Simulation summary

PET-OMat-S (machine-learned potential) gives Ga2AlAs3 (space group Pm) a heat of formation of -0.4 eV atom⁻¹.
DFT (LDA) predicts that monoclinic BaCaTi2O6 (space group Cm, #8) has a lattice parameter along the a axis of 5.544 angstrom, a length of lattice vector b of 5.505 angstrom, a c lattice constant of 7.723 angstrom, a density of 5.201 g/cm3, a mean NN distance of 2.018 angstrom and an average distance from Ca to its 12 nearest neighbors of 2.716 angstrom.
PBE+D3(BJ) gives a nanosheet of monoclinic ordered Sb2Se1.5Te1.5 (space group Cm, #8) (2-layer) (remark: doubtful) a valence band maximum below the vacuum level of 5.2 eV.
DFT-PBEsol gives the α-zinc diphosphide(001) surface (space group P43212, #96) (13.8-Å-thick slab) a surface energy γ of 0.6 J m⁻².
PBE+D3(BJ) gives a nanosheet of orthorhombic ordered WS1.5Te0.5 (space group Pmn21, #31) (4-layer) a computed Eg of 0.0 eV.
RPBE+D3 gives the tetragonal In2AlAs3(100) surface (space group I-4m2, #119) (8.5-Å-thick slab) a valence band maximum below the vacuum level of 5.0 eV.
DFT-PBEsol predicts that a (001)-oriented slab of lead selenide (thickness of about 9 Å, with substitution of the outermost Pb by Sr) has a CBM depth below vacuum of 3.0 eV.
DFT (LDA) predicts that the (111) surface of Au (space group Fm-3m) (12.0 Å film) has a near-Fermi-level density of states (DOS, window half-width ≈ 0.2 eV) of 0.314 states/eV per atom.
PW91 gives SnGe4Si (space group P3m1) a computed Eg of 0.0 eV.
DFT-PBE predicts that a neutral As self-interstitial (As_{i}) in rhombohedral ordered In0.75Al0.25As (space group R3m, #160) (supercell size: 32 atoms) has a max. displacement of host atoms of 1.357 angstrom.
PBE+D3(BJ) gives a nanosheet of monoclinic TiSnS3Se (space group Pm, #6) (1-layer) (remark: doubtful) a work function Φ of 5.9 eV.
DFT-PBE predicts that the (101) surface of PtGe4 (space group P4/nbm) (7.6 Å film) has a work function Φ of 4.1 eV.
PET-OMAD-S (machine-learned potential) predicts that the MnP-type platinum silicide(010) surface (7.2-Å-thick slab) has a surface energy γ of 1.7 J m⁻².
BLYP predicts that tetragonal barium iron tantalate (space group P4/mmm, #123) (remark: doubtful: it includes the strain energy of another functional's geometry) has a heat of formation of -2.8 eV atom⁻¹.
DFT-PBE predicts that the monoclinic InAl2AsSb2(010) surface (space group Cm, #8) (6.6-Å-thick slab) has a valence band maximum below the vacuum level of 4.9 eV.
hybrid DFT (HSE06) predicts that orthorhombic ordered Mg0.75Zn0.25O (space group Cmmm, #65) has a computed Eg of 5.3 eV.
PET-MAD-S 1.6+D3(BJ) (machine-learned potential) gives monoclinic Ag2AlInW4O16 (space group P2, #3) an arithmetic mean of the Voigt and Reuss shear moduli of 38.14 GPa, a Hill-averaged Young's modulus of 102.6 GPa, an ω_max(Γ) of the simulation cell of 925.7 cm⁻¹, an energy of mixing ΔE_mix (reference states: AgInW2O8 and AgAlW2O8, both in space group P2/c) of 12.00 meV/atom, a νH of 0.346 and a longitudinal sound velocity vl (polycrystalline) of 4.548 km s⁻¹.
hybrid DFT (HSE06) gives a nanosheet of VReS4 a computed Eg of 1.7 eV.
MACE-MPA-0+D3(BJ) (machine-learned potential) predicts that orthorhombic Li2PdO2 (space group Immm, #71) has an average volume per atom of 10 Å³/atom. Experimentally, it has a volume of 10.41 Å³/atom (diffraction).
PET-OMat-S (machine-learned potential) predicts that the tetragonal Ca3BN3(110) surface (space group P4/mmm, #123) (7.6-Å-thick slab) has a surface energy γ of 0.6 J m⁻².
PET-OMat-S (machine-learned potential) gives rhombohedral VCoNiSi3 (space group R3m, #160) an arithmetic mean of the Voigt and Reuss shear moduli of 73.23 GPa, a Hill-averaged Young's modulus of 188.6 GPa, a stiffness matrix element C11 of 242.3 GPa, a stiffness matrix element C12 of 89.22 GPa, a stiffness matrix element C13 of 100.8 GPa and a stiffness matrix element C33 of 269.1 GPa.
DFT-PBE gives the orthorhombic RhCo2(010) surface (space group Immm, #71) (9.0-Å-thick slab) a mean NN distance of 2.507 angstrom, a distance between the top and bottom atomic planes of the slab of 7.216 angstrom and a minimum atomic pair distance r_min of 2.468 angstrom.
DFT-PBE gives the (010) surface of CaSb2 (space group P21/m) (8.6 Å film) (remark: doubtful) a near-Fermi-level density of states (DOS, window half-width ≈ 0.2 eV) of 0.492 states/eV per atom.
DFT (LDA) predicts that monoclinic PtPdCo2Si2Ge2 (space group Pm, #6) (remark: doubtful: it includes the strain energy of another functional's geometry) has a heat of formation of -0.5 eV atom⁻¹.